Computed values

crystal	space group	case	lab value	theory	result
Bi3InSe6	R3m	-	Bi1.5In0.5Se3 (alloy, R-3m): band gap 0.6 eV (film, optical)	HSE	calculated band gap 0.8 eV
LiSe8V6	P1	-	-	r²SCAN+rVV10	volume 20 Å³ per atom
K3Pt4Tl4	I-43m	-	-	r²SCAN+rVV10	energy of formation -0.2 eV per atom
Ba2La2O5	Pnma	-	-	r²SCAN	depth of the self-trapped hole's level 1.14 eV; hole self-trapping energy 0.43 eV
B20 PtAl	P213	(201) surface	-	LDA	surface energy 1.9 J/m²
ordered ZnTe0.75S0.25	P-43m	(211) surface	-	r²SCAN	surface energy 0.5 J/m²
Ag2HgGeSe2S2	C2	Si on Se's site	-	the study of a defect (r²SCAN+rVV10, against HSE06's band edges)	defect's formation energy in mid-gap, under the growth that favours it 2.59 eV
O24Pb7PtZr8	P1	-	-	B3LYP	calculated band gap 3.8 eV
Be3Ta2	Cmcm	(010) surface	-	r²SCAN	surface energy 2.9 J/m²
BaMg6Si2	C2/m	(10-1) surface	-	r²SCAN	surface energy 0.7 J/m²
CuTaO3	R-3c	-	-	the study of doping limits (r²SCAN, against HSE06's band edges)	p-type doping limit above the valence-band top 0.49 eV; n-type doping limit below the conduction-band bottom 1.75 eV
Ge6Rh7Zr4	Im-3m	-	-	r²SCAN	volume 16 Å³ per atom
S2Sc4Te	Cmcm	-	-	GGA-PBEsol	shear modulus 34 GPa; Young's modulus 92 GPa
GeLiY	F-43m	-	-	r²SCAN+rVV10	bulk modulus 52 GPa
As2SrZn2	Pnma	-	-	the study of doping limits (r²SCAN, against HSE06's band edges)	p-type doping limit above the valence-band top -0.81 eV; n-type doping limit below the conduction-band bottom 0.33 eV
Mg6Si2Sr	P4/mmm	-	-	r²SCAN	shear modulus 35 GPa; Young's modulus 83 GPa